AlAsHNa [P6₃mc], under 9 GPa pressure by PBEsol => atomic volume 15.4 Å³/atom
ordered Cd₀.₄Hg₀.₄Zn₀.₂S [R3m], -1.5% isotropic strain within the (0001) plane by PET-OMAD-S (machine-learned potential) => atomic volume 23.4 Å³/atom
Ti3ZnC2 [P63/mmc] by PET-MAD-S 1.6 (machine-learned potential) => atomic volume 12.5 Å³/atom
BePb₄SSe₄ [R3m] by PBEsol => atomic volume 30.7 Å³/atom
MgZrMn4 [F-43m] by HSE06 => atomic volume 13.2 Å³/atom
AgS₃Sb [Cmcm] by MACE-MPA-0 (machine-learned potential) => atomic volume 22.6 Å³/atom
Ag2NiCu [P4/mmm] by r2SCAN+rVV10 => atomic volume 13.8 Å³/atom
C₃N₆Y₂ [C2/m] by PBEsol => atomic volume 12.5 Å³/atom
RbNaCd2P2 [P4mm] by MS1 => atomic volume 26.4 Å³/atom
ordered Cd₀.₅Zn₀.₅S₀.₇₅Te₀.₂₅ [P3m1] by r2SCAN => atomic volume 24.5 Å³/atom
ordered Mg₀.₂₅Hg₀.₇₅S₀.₅Se₀.₂₅Te₀.₂₅ [Cm] by r2SCAN => atomic volume 28.2 Å³/atom
CsO₃RbSn₂ [R3̄m] by HSE06 => atomic volume 25.5 Å³/atom
Mo₂Ta₃ [I4/mmm] by PET-OMat-S (machine-learned potential) => atomic volume 17.1 Å³/atom
ordered PbS₀.₅Se₀.₂₅Te₀.₂₅ [P4mm], [100] axis strained uniaxially by +3% by PET-OMAD-S (machine-learned potential) => atomic volume 28.8 Å³/atom
YRu2Ga3 [P6/mmm] by r2SCAN => atomic volume 17.0 Å³/atom
ordered Cd₀.₇₅Zn₀.₂₅Te₀.₇₅S₀.₂₅ [Pmm2] by MACE-MPA-0 (machine-learned potential) => atomic volume 32.0 Å³/atom
PtTa₄ [Fmmm] by r2SCAN+D3(BJ) => atomic volume 17.2 Å³/atom
Sr2Au [I4/mmm] by HSE06 => atomic volume 36.7 Å³/atom
TiRuRhMg [F-43m] by r2SCAN => atomic volume 14.5 Å³/atom
MoZr₄ [C2/m] by PBEsol => atomic volume 20.5 Å³/atom
MoTa [Amm2] by EAM (force field) => atomic volume 16.7 Å³/atom
BeBi₂Cs₄ [R3̄m] by r2SCAN => atomic volume 53.1 Å³/atom
ZrO2 [P42/nmc], +1% uniaxial strain along [001] by rigid-ion Morse (force field) (remark: doubtful) => atomic volume 11.1 Å³/atom [expt.: unstrained ZrO2 (P42/nmc): volume 11.16 Å³/atom (diffraction)]
In₂N₃Sc [Immm] by LAK => atomic volume 12.6 Å³/atom
In₃NPSb [P3m1] by r2SCAN => atomic volume 24.9 Å³/atom
SrCa2Te3 [Immm] by r2SCAN => atomic volume 34.2 Å³/atom
ordered PbSnS₁.₅Te₀.₅ [Pmmm] by PBEsol => atomic volume 26.6 Å³/atom
Pb6CdSTe6 [R3m], -1.5% biaxial strain in the (0001) plane by MACE-MPA-0 (machine-learned potential) => atomic volume 32.7 Å³/atom
ordered In₀.₂₅Ga₀.₂₅Al₀.₅P₀.₇₅As₀.₂₅ [Cm] by rev-vdW-DF2 => atomic volume 22.7 Å³/atom
AgNiSc₂ [P4/mmm] by SOGGA => atomic volume 17.2 Å³/atom
S₂Sb₂Se [R3̄m], -2.25% isotropic strain within the (0001) plane by PET-MAD-S 1.6+D3(BJ) (machine-learned potential) => atomic volume 24.5 Å³/atom
H₅K₂Sc [P4/mmm] by r2SCAN => atomic volume 19.5 Å³/atom